Calculated properties

PBEsol gives the (110) ordered Sc0.6Al0.4N surface (C2/m) (11.6 Å thick film) an electron affinity χ of 3.98 eV. Measurements on BN (cubic, F-43m) find an electron affinity of -0.3 eV. PBEsol predicts that a two-dimensional (2D) nanosheet of r-BN (2 layers thick) (remark: doubtful) has an electron affinity χ of 1.56 eV. LDA predicts that the (010) ordered AlP0.5Sb0.5 surface (Cm) (8.3 Å thick film) has an electron affinity χ of 4.30 eV. rev-vdW-DF2 predicts that a two-dimensional (2D) nanosheet of CdCl2 (R-3m) (2 layers thick) has an electron affinity χ of 4.55 eV. When the (110) surface of GaP (F-43m) is measured, the electron affinity is 3.74 eV ((110) face, photoemission ionisation energy less the band gap). HSE06 predicts that the (110) GaP surface (21.1 Å thick film) has an electron affinity χ of 4.06 eV. HSE06@PBE gives a two-dimensional (2D) nanosheet of HfPt2S6 (P-31m) (2 layers thick) an electron affinity χ of 4.51 eV. As measured, AgCl (Fm-3m) has an electron affinity of 3 eV. PBEsol gives the (001) surface of rock-salt AgCl (Fm-3m) (5.5 Å film) an electron affinity χ of 4.56 eV. TPSS gives the (110) surface of rutile ZnF2 (P42/mnm) (6.8 Å film) an electron affinity χ of 4.73 eV. PBE gives the (11-20) GaAlO3 surface (R3c) (4.9 Å thick film) an electron affinity χ of 4.84 eV. PBEsol predicts that the (100) ordered In0.4Ga0.6As surface (C2) (9.2 Å thick film) has an electron affinity χ of 4.00 eV. r2SCAN predicts that a two-dimensional (2D) nanosheet of ordered W0.5Mo0.5SeTe (remark: doubtful) has an electron affinity χ of 4.25 eV. Measurements on PbS (Fm-3m) find an electron affinity of 4.6 eV (300 K). PBE predicts that the (001) B1 PbS surface (12.0 Å thick film) has an electron affinity χ of 3.16 eV. PBE gives the (001) NaH surface (Fm-3m) (21.6 Å thick film) an electron affinity χ of 0.94 eV. SCAN gives a two-dimensional (2D) nanosheet of ordered In0.5Al0.25Ga0.25Se0.5Te0.5 an electron affinity χ of 4.55 eV. optB86b-vdW gives the (010) surface of orthorhombic CsPbBr3 (Pnma) (9.1 Å film) an electron affinity χ of 2.83 eV. AM05 predicts that the (001) GeSi2 surface (C2/c) (H-capped slab of thickness 16.2 Å) has an electron affinity χ of 3.62 eV. LDA predicts that the (11-20) GaAlNP surface (P3m1) (3.5 Å thick film) has an electron affinity χ of 3.42 eV. PBE+D3(BJ) predicts that a two-dimensional (2D) nanosheet of BiSbSe3 (R3m) (3 layers thick) (remark: doubtful) has an electron affinity χ of 5.00 eV. PBEsol gives the (010) ordered Hf0.5Ti0.5O2 surface (Pc) (14.2 Å thick film) an electron affinity χ of 4.86 eV. PBEsol gives the (101) NaInTe2 surface (I4/mcm) (8.1 Å thick film) an electron affinity χ of 3.88 eV. PBEsol predicts that the (110) CsKSiF6 surface (F-43m) (12.1 Å thick film) has an electron affinity χ of 1.17 eV. r2SCAN+rVV10 predicts that a sheet of 1T-HfS2 (P-3m1) (1 layer) has an electron affinity χ of 5.13 eV. As measured, SnO2 (P42/mnm) has an electron affinity of 4.8 eV. PBE gives the (100) rutile SnO2 surface (P42/mnm) (9.6 Å thick film) an electron affinity χ of 6.51 eV. r2SCAN gives a (001) surface slab of MgS (approximately 10 Å thick, with Zn on the outermost Mg sites) an electron affinity χ of 5.15 eV.